Simulation summary

MACE-MPA-0 (machine-learned potential) run on MgMn6Sn6 (P6/mmm), (0001) biaxial strain, ε∥ = -1.5%, ε⊥ = 0 finished: energy relative to the unstrained cell = 4.509 meV/atom, mean in-plane stress, positive in tension = -2.737 GPa
r2SCAN run on wolframite-type MgWO4 (P2/c) finished: lattice constant a = 4.680 Å, lattice constant b = 5.683 Å, lattice constant c = 4.937 Å, density = 6.883 g/cm³, mean distance to the nearest neighbour = 1.880 Å, β of the conventional cell = 90.54 ° [measured: a = 4.689, b = 5.675, c = 4.929 Å (on the paper's own axes), density = 6841 kg/m³]
PBE+D3(BJ) run on Hf4SSe6Te (P3m1), -1.5% axial strain in the [1-100] direction finished: density of states within about 0.4 eV of the Fermi level = 0.148 states/eV per atom, energy relative to the unstrained cell = 1.819 meV/atom, uniaxial stress, positive in tension = -1.632 GPa
PBEsol run on NbMoN2 (P-3m1) finished: density of states within about 0.2 eV of the Fermi level = 0.383 states/eV per atom, mean Fermi velocity = 6.108 10⁵ m/s
PBE run on CsCl-type AgLa (Pm-3m) finished: density of states within about 0.2 eV of the Fermi level = 1.095 states/eV per atom, mean Fermi velocity = 4.424 10⁵ m/s, shear modulus (Hill average) = 13.57 GPa, Young's modulus (Hill average) = 37.37 GPa, elastic constant C11 = 59.48 GPa, elastic constant C12 = 46.10 GPa [measured: C11 = 60.3 GPa (270 K, elastic constant measurement), C12 = 43.2 GPa (270 K, elastic constant measurement)]
PBEsol run on ZrHf2O6 (C222) finished: formation energy = -3.25 eV/atom
r2SCAN run on TiCu (P4/mmm) (remark: doubtful: it includes the strain energy of another functional's geometry) finished: formation energy = -0.10 eV/atom [measured: TiCu (P4/nmm): formation enthalpy = -19.2 kJ/mol (powder, high-temperature calorimetry)]
PBEsol run on GaAl3P2As2 (Pm), +0.8% axial strain in the [001] direction (remark: doubtful) finished: mean electronic relative permittivity = 9.659, long-wavelength refractive index (mean over directions) = 3.108
MACE-MPA-0 (machine-learned potential) run on Sr2TiGeO6 (Fm-3m) finished: longitudinal speed of sound in a polycrystal = 7.561 km/s, transverse speed of sound in a polycrystal = 4.489 km/s, elastic Debye temperature = 650.8 K
PET-OMat-S (machine-learned potential) run on Zr2Ti2Si3Ge (Pm) finished: lowest optical phonon at the zone centre (negative if imaginary) = 134.8 cm⁻¹
PBEsol run on rutile VO2 (P42/mnm), +1.2% biaxial strain in the (110) plane finished: lattice constant a = 4.555 Å, lattice constant c = 2.839 Å, density = 4.676 g/cm³, mean distance to the nearest neighbour = 1.915 Å, shortest distance from O to its first shell of neighbours = 1.910 Å, longest distance from O to its first shell of neighbours = 1.950 Å [measured: unstrained VO2 (C4 (rutile type), P42/mnm): density = 4.65 g/cm³; unstrained VO2 (rutile type, P42/mnm): a = 4.55, c = 2.87 Å]
rev-vdW-DF2 run on Ti2Mo2SeTe7 (P3m1), -2.4% biaxial strain in the (0001) plane, other dimensions held finished: density of states within about 0.4 eV of the Fermi level = 0.528 states/eV per atom, energy relative to the unstrained cell = 12.84 meV/atom, mean in-plane stress, positive in tension = -3.279 GPa